First-principles data

1. SnSi4C5 (space group Cm): PET-OMAD-S (machine-learned potential) atomic volume 11.3 A^3/atom
2. S (space group P3121), +2.4% biaxial strain in the (11-20) plane: r²SCAN+D4 atomic volume 25.9 A^3/atom [experiment: unstrained S (Fddd): volume = 25.76 Å³/atom (298 K, diffraction)]
3. monoclinic HfW$_{2}$N$_{3}$ (space group P2/m, no. 10): GGA-PBE atomic volume 10.7 A^3/atom
4. tetragonal GeBiSbSe$_{4}$ (space group I$\bar{4}$m2, no. 119): PET-MAD-S 1.6 (machine-learned potential) atomic volume 27.2 A^3/atom
5. cubic Na$_{3}$SI (space group Pm$\bar{3}$m, no. 221), input symmetry: R32, No. 155: r²SCAN+D3(BJ) atomic volume 28.4 A^3/atom
6. tetragonal SnSi$_{3}$ (space group P$\bar{4}$m2, no. 115): GFN1-xTB (tight binding) atomic volume 24.1 A^3/atom
7. trigonal SnGe (space group P3m1, no. 156), +2% (0001) biaxial strain: GGA-PBEsol atomic volume 29.5 A^3/atom
8. hexagonal Na$_{2}$Pd$_{3}$Ni$_{3}$Ge$_{4}$ (space group P6/mmm, no. 191), uniaxial [0001] strain of +0.5%: PET-OMat-S (machine-learned potential) atomic volume 16.6 A^3/atom
9. cubic PbTiO$_{3}$ (space group Pm$\bar{3}$m, no. 221), under 12 GPa: PET-MAD-S 1.6+D3(BJ) (machine-learned potential) atomic volume 11.4 A^3/atom [experiment: PbTiO3 (P4mm) at ambient pressure: volume = 12.62 Å³/atom (298 K, diffraction)]
10. KLiH2Te2 (space group Pm): MACE-MPA-0 (machine-learned potential) atomic volume 28.9 A^3/atom
11. zinc-blende GaP (space group F-43m), +1% uniaxial strain along [110]: GGA-PBEsol atomic volume 20.3 A^3/atom [experiment: unstrained GaP (F-43m): volume = 20.24 Å³/atom (diffraction)]
12. monoclinic Sc$_{3}$InN$_{4}$ (space group C2/m, no. 12), under 6 GPa: GGA-PBEsol atomic volume 11.3 A^3/atom
13. orthorhombic Cd$_{2}$SSe (space group Amm2, no. 38): DFT-LDA atomic volume 22.3 A^3/atom
14. gamma-TiH (space group P4$_{2}$/mmc, no. 131), +1.2% (001) biaxial strain: MACE-MPA-0 (machine-learned potential) atomic volume 10.0 A^3/atom
15. tetragonal SnSi$_{2}$Ge$_{3}$ (space group I$\bar{4}$m2, no. 119): GFN1-xTB (tight binding) atomic volume 24.5 A^3/atom
16. B1 LaN: GGA-PBEsol atomic volume 18.4 A^3/atom [experiment: volume = 18.30 Å³/atom (diffraction)]